N2S3O (Cc), at 2 GPa | r²SCAN+D3(BJ) | unit-cell edge length a: 7.307 Å | b-axis length: 8.711 Å | unit-cell parameter c: 6.912 Å | crystallographic density Dx: 2.376 g/cc | mean nearest-neighbour (NN) spacing: 1.548 Å | shortest bond length from N to its first coordination sphere: 1.559 Å; vs measured: N2S3O (Cc): a = 7.617, b = 9.23, c = 7.05 Å (93 K, X-ray diffraction, on the paper's own axes)
PbSi2CGe2 (P3m1), +3% biaxial strain in the (11-20) plane | DFT (r2SCAN) | volume per atom: 21 A^3/atom
Ag2B2TeS2Se (C2) | DFT (r2SCAN) (remark: without LO-TO splitting) | top zone-centre optical mode: 667 1/cm
WOBr2I2 (C2/m) | rVV10 | lowest zone-centre optic mode frequency (negative when imaginary): 29.72 1/cm
Pd2P (Fm-3m), on the lattice of Cu2P | DFT-PBEsol | intrinsic resistivity at 300 K: 14 μΩ cm
SrCaGe2Se4 (P2/m) | DFT-PBEsol | lowest zone-centre optic mode frequency (negative when imaginary): 38.11 1/cm
CaLa2Ga3 (P4/mmm) | DFT-PBEsol | volume per atom: 25 A^3/atom
CrMo2W (F-43m), -2.25% biaxial strain in the (001) plane | MACE-MPA-0 (machine-learned potential) | lowest zone-centre optic mode frequency (negative when imaginary): 179.2 1/cm
In3TlH4Te4 (P1) | HSE06+D3(BJ) | formation energy per atom: -0.2 eV/atom
FeAl (Imma), +1% biaxial strain in the (001) plane | MS-PBEl (remark: doubtful: it relaxed to a cell whose proportions differ from the given one's by over 8%) | net magnetization: 1.0 μB per atom
Zr2Ni2Ga (Cmmm) | hybrid DFT (HSE06) (remark: doubtful: it includes the strain energy of another functional's geometry) | formation energy per atom: -0.6 eV/atom
indium(III) oxide (R-3), +0.75% shear strain between [11-20] and [1-100] | DD-r²SCANH | computed energy gap: 3.7 eV; vs measured: unstrained In2O3 (Ia-3): optical gap 3.7 eV